Computed values

compound & space group & case & theory & remark & calculated smallest direct gap [eV] & measured \\
\hline
rhombohedral InSbSe$_2$Te & R3m, no. 160 & - & HSE06 & doubtful: the step to a band edge, which was taken from another method's bands, may not hold here & 0.570 & - \\
monoclinic Cd$_3$Mg$_2$SeTe$_4$ & Cm, no. 8 & +3% strain along the [010] axis, no transverse cell relaxation & PBE0@PBE & - & 2.403 & - \\
La2YAl3O9 & Cmmm & - & PBE0@PBE & - & 5.989 & - \\
rhombohedral Li$_2$GeTeO$_6$ & R3, no. 146 & using the Li$_2$ZrTeO$_6$ cell parameters & HSE06 & - & 2.104 & unstrained Li2GeTeO6 (R3): band gap = 4.65 eV (powder, diffuse reflectance) \\
tetragonal AlInSc$_2$N$_4$ & I$\bar{4}$m2, no. 119 & -0.8% isotropic strain within the (100) plane & GW (G₀W₀@PBEsol) & - & 2.783 & - \\
hexagonal Mg$_2$PBr & P$\bar{6}$m2, no. 187 & [1$\bar{1}$00]–[11$\bar{2}$0] shear strain: +4.5% & GLLB-SC & - & 2.803 & - \\
hexagonal CdS & P6$_3$/mmc, no. 194 & +2% isotropic strain within the (11$\bar{2}$0) plane & HSE06@PBE & - & 1.171 & unstrained CdS (P63mc): band gap = 2.58 eV (at 1.3 K) \\
1T-HfSe$_2$ & - & at 1 GPa & GW (G₀W₀@PBE) & - & 2.239 & HfSe2 (1T, P-3m1) at ambient pressure: smallest direct gap = 2.02 eV (reflectivity) \\